DFT results

Sr-Au-In compound SrAu$_{2}$In [R-3m, No. 166], substitutional Zn on the In site (Zn$_{In}$), substitution level 1/8
functional: HSEsol
density of states within about 0.4 eV of the Fermi level: 0.378 states/eV per atom

In5CP3N [Cm]
functional: PBEsol
density of states within about 0.4 eV of the Fermi level: 0.459 states/eV per atom

calcium nickel carbide (Ca$_{2}$NiC$_{2}$) [P-3m1, No. 164]
functional: MVS
theoretical band gap: 0.00 eV

Nb-Au compound Nb$_{3}$Au [P4/mmm, No. 123]
functional: HISS
theoretical band gap: 0.00 eV
measured: Nb3Au (Pm-3n): band gap 0 eV (a metal, no gap)

Ta3NbMo2 [P4/mmm], (110) surface, 4.5 Å film
functional: PBEsol
work function: 4.57 eV

Sc3SiTe2 [C2/m], Sn substituting for Si, 1 in 6
functional: r²SCAN
lattice constant a: 7.065 Å
lattice constant b: 12.23 Å
lattice constant c: 7.138 Å
mean distance from the doped site to its 6 nearest neighbours: 2.868 Å
change in volume per atom: 1.290 %

scandium indium aluminum nitride (Sc$_{2}$In$_{3}$AlN$_{6}$) [P31m, No. 157], substitutional As on the N site (As$_{N}$) (next to 3 In and 1 Sc), substitution level 1/18
functional: DSH
theoretical widest gap near the Fermi level: 2.016 eV
theoretical gap between filled and empty levels: 2.016 eV

NaLi2Nb3Rh3In3 [Imm2]
functional: r2SCAN+SOC
remark: doubtful
hole mass (harmonic mean over directions): 0.344 m_e

Ta-W-Mo compound Ta$_{4}$W$_{3}$Mo$_{4}$ [C2/m, No. 12], (100) face, 14.3 Å thick layer
functional: SG4
remark: doubtful: it includes the strain energy of another functional's geometry
surface energy: 3.53 J/m2

NaBa3SbO6 [R-3c]
functional: DD-PBE0
theoretical widest gap near the Fermi level: 5.631 eV
theoretical gap between filled and empty levels: 5.631 eV

Sc-Fe-Au compound Sc$_{2}$FeAu [P4/mmm, No. 123]
functional: BEEF-vdW
density of states within about 0.4 eV of the Fermi level: 0.613 states/eV per atom

Ta-Rh compound Ta$_{4}$Rh [I4/m, No. 87], (110) face, 15.1 Å thick layer
functional: HSE06
work function: 4.05 eV

VRuRhZn [F-43m]
functional: MACE-MPA-0 (machine-learned potential)
bulk modulus: 220 GPa

Pb3SnSSe3 [Pmm2], neutral S interstitial, 32-atom cell, from the pure elements
functional: LDA
formation energy: 1.32 eV

strontium copper manganese selenide (SrCuMnSe$_{3}$) [P2$_{1}$/m, No. 11], (010) face, 3.9 Å thick layer
functional: SevenNet-l3i5 (machine-learned potential)
surface energy: 0.23 J/m2

Ga$_{4}$Al$_{2}$P$_{3}$As$_{3}$ [Pm, No. 6], substitutional Pb on the Al site (Pb$_{Al}$) (next to 2 As and 2 P), substitution level 1/4
functional: r²SCAN
substitution energy: 2.53 eV